Sr2ZnIrO6 (space group P21/c) by DFT (r2SCAN) -> ΔH_f -2.02 eV per atom
(0001)-oriented Gd₆TeO₁₂ surface (space group #148) by DFT (r2SCAN) -> ionization energy 5.96 eV
laurionite-type PbOHI by DFT (r2SCAN) -> bulk modulus K 25 GPa
AlS (space group #160) by DFT (r2SCAN) -> e-ph coupling parameter for 0.05 doped holes per atom using the r²SCAN functional 0.60, r2SCAN ω_ln for hole doping of 0.05 per atom 12.7 meV, T_c (anisotropic, r2SCAN, 0.05 holes/atom) 3.2 K, superconducting T_c at 0.05 holes/atom (r2SCAN) 3.0 K
GaZr₃C₄ (space group #221) by DFT (r2SCAN) -> shear modulus G 130 GPa, elastic modulus 322 GPa
YWN2 (space group Pnma) by hybrid DFT (HSE06) -> calculated VBM–CBM gap 0.00 eV
Cr₂B (space group #70) by DFT-PBEsol -> volume per atom 9.1 A^3/atom; vs experimental value: Cr2B (I4/mcm): volume = 9.67 Å³/atom (diffraction)
InGdO₃ (space group #185) by r²SCAN, with HSE06's ε∞ -> static k value 13.0
Pt₃Pr₄Te (space group #194) by r²SCAN+rVV10 -> volume per atom 28.0 A^3/atom
NiBa₂O₄ (space group #139) by DFT (r2SCAN) (remark: the magnetic order is undecided) -> magnetization M 0.11 μB per atom
(010)-oriented MnZnSi₂O₆ surface (space group #14) by r²SCAN+U (remark: perhaps lowered by a distortion) -> surface energy γ 1.31 J m-2
Hf₃SiO₈ (space group #121) by r²SCAN+rVV10 -> ΔH_f -3.64 eV per atom